Al2O3 (R3m), -2.4% axial strain in the [0001] direction; PBE+D4; mean electron mass: 0.37 m_e
IrNi3Sn4 (R3m); RPBE; volume: 18.1 Å³/atom
NbO8Tl6V (Amm2); PBE; longest distance from Tl to its first shell of neighbours: 2.897 Å
rock-salt ZrC (Fm-3m); LDA; volume: 12.6 Å³/atom; vs experiment: volume = 12.98 Å³/atom (298 K, diffraction)
HInO2 (Pmn21); optB86b-vdW; calculated band gap: 1.97 eV; vs experiment: optical gap = 3.7 eV (at an unstated temperature, by diffuse reflectance, on a powder)
rhombohedral Sb; PBE+D3 (remark: doubtful); density of states within about 0.2 eV of the Fermi level: 0.067 states/eV per atom
As3Ga5InSb3 (Cm); SCAN; volume: 26.5 Å³/atom
Ba2NbO6Sb (Pmm2); rev-vdW-DF2; energy of formation: -2.64 eV/atom
AsCaIMg (Pmm2); PBE; bulk modulus: 24 GPa
BGaN2 (R3m), pressurized to 10 GPa; r2SCAN; change in volume: -3.695 %
Bi2InTl (P3m1), pressurized to 3 GPa; RPBE; density of states within about 0.2 eV of the Fermi level: 0.063 states/eV per atom
wurtzite AlN, ε_biax = -1.6% in the (10-10) plane; MEAM (force field); energy relative to the unstrained cell: 4.709 meV/atom; mean in-plane stress, positive in tension: -4.287 GPa